At the DFT (PBEsol) level, AgTaO3 (R-3c) shows a V/N of 12 Å³/atom. In experiments on AgTaO3 (R3c), the volume is 12.10 Å³/atom (diffraction).
According to PET-OMat-S (machine-learned potential), AgInTe₂ (silver indium telluride) (R3m) has a V/N of 35 Å³/atom. Experiment gives AgInTe2 (I-42d) a volume of 33.02 Å³/atom (diffraction).
At the r2SCAN-L level, MoNi₃ (Pm3̄n) shows a V/N of 12 Å³/atom. As measured, MoNi3 (Pmmn) has a volume of 11.90 Å³/atom (diffraction).
At the DFT-LDA level, ZrNBr (zirconium nitride bromide) (Pmmn) shows a V/N of 21 Å³/atom. Experimentally, ZrNBr (Pmmn) has a volume of 21.37 Å³/atom (diffraction).
According to SCAN, BaSrF₂ (R3̄m) has a V/N of 28 Å³/atom.
At the WC level, B20 RuGe (P2₁3) (under uniaxial strain of -3% in the [001] direction) shows a V/N of 14 Å³/atom.
According to PET-OMAD-S (machine-learned potential), PbZnSe₂ (I4̄2d) (remark: doubtful: it relaxed to a cell whose proportions differ from the given one's by over 8%) has a V/N of 26 Å³/atom.
According to rev-vdW-DF2, Li₂TiF₆ (lithium hexafluorotitanate) (P3̄1m) has a V/N of 10 Å³/atom. As measured, Li2TiF6 (P42/mnm) has a volume of 10.64 Å³/atom (diffraction).
At the PET-OMAD-S (machine-learned potential) level, K4CdBi2 (R-3m) shows a V/N of 46 Å³/atom.
At the DFT (PBEsol) level, Li₃SbSe₃S (Cm) shows a V/N of 24 Å³/atom.
At the r2SCAN meta-GGA level, PdPtSi (F4̄3m) shows a V/N of 15 Å³/atom.
According to HSE06 hybrid DFT, KRbTe (F4̄3m) has a V/N of 49 Å³/atom.
According to DFT (PBEsol), AuMg₅ (P6̄2m) has a V/N of 20 Å³/atom.
At the PET-OMat-S (machine-learned potential) level, Ga₂Al₄N₅P (P3m1) (ε_biax = +1.5% in the (112̄0) plane) shows a V/N of 13 Å³/atom.
At the r2SCAN meta-GGA level, Ba₃Mg₃Pd₃Zn₂Cd (Cm) shows a V/N of 27 Å³/atom.
At the GFN1-xTB (tight binding) level, WMoSe₄ (Cm) (under an applied pressure of 6 GPa) shows a V/N of 18 Å³/atom.